Simulation summary

antifluorite Mg2Ge, +2% biaxial strain in the (111) plane / optB88-vdW / V/N: 23 Å³/atom
SnPb2Si13 [P-42m, no. 111], +2.4% biaxial strain in the (001) plane / r²SCAN / V/N: 24 Å³/atom
ScMnRh2 [P4/mmm, no. 123] / PET-OMat-S (machine-learned potential) / V/N: 15 Å³/atom
SrLi6Zn4 [P-6m2, no. 187] / GGA-PBEsol / V/N: 19 Å³/atom
ZrCrN2 [P-6, no. 174] / TPSS / V/N: 11 Å³/atom
Ca2RuBiO6 [C2/m, no. 12] / DFT-LDA (remark: doubtful) / V/N: 13 Å³/atom
Ti7Co [Im-3m] / GGA-PBEsol / V/N: 15 Å³/atom
Ag4TeS5 [I4/m, no. 87] / r²SCAN / V/N: 19 Å³/atom
In2Ga4Te5Se [Cm, no. 8] / PET-MAD-S 1.6+D3(BJ) (machine-learned potential) / V/N: 31 Å³/atom
MoNbS4 [Amm2] / rVV10 / V/N: 19 Å³/atom
β-acetonitrile (C2H3N), at 6 GPa / rVV10 / V/N: 8 Å³/atom; vs measured: C2H3N (Cmc21) at ambient pressure: volume = 10.74 Å³/atom (206 K, diffraction)
CoNi2Cu5 [C2/m] / r²SCAN / V/N: 11 Å³/atom